## tetragonal Ba2ZrVO6 (I4/mmm), (110) face, terminated by ZrVO4 over Ba2O2, from the bulk band edges
r²SCAN+U results
valence band maximum below the vacuum level: 5.18 eV

## pyrite-type RuS2 (Pa-3), (111) surface, ending in 3 S over S, from the bulk band edges
r²SCAN results
valence band maximum below the vacuum level: 6.63 eV

## monoclinic Ca2CrHfO6 (P2_1/c), (001) face, terminated by 2 O over CrHf, from the bulk band edges
r²SCAN+U results
valence band maximum below the vacuum level: 5.59 eV

## beta-GaSe (P63/mmc), (0001) surface, ending in Se over Ga, from the bulk band edges
HSE results
valence band maximum below the vacuum level: 5.53 eV
experiment: GaSe (P-6m2): ionisation energy = 5.4 eV (ultraviolet photoemission in ultrahigh vacuum)

## monoclinic GaAl2As3 (Cc), (33-1) face, terminated by GaAl2As3 over GaAl2As3, from the bulk band edges
HSE results
valence band maximum below the vacuum level: 5.64 eV

## double perovskite Y2NiMnO6, (111) face, terminated by 3 O over O, from the bulk band edges
r²SCAN+U results
valence band maximum below the vacuum level: 6.55 eV

## orthorhombic Ca3In2As4 (Pnnm), (010) face, terminated by Ca over As, from the bulk band edges
r²SCAN+rVV10 results
valence band maximum below the vacuum level: 3.18 eV

## monoclinic C4H6ClCuN10 (P2/c), (010) face, terminated by Cl over half a plane of H and 2 C, from the bulk band edges
r²SCAN+rVV10 results
valence band maximum below the vacuum level: 5.83 eV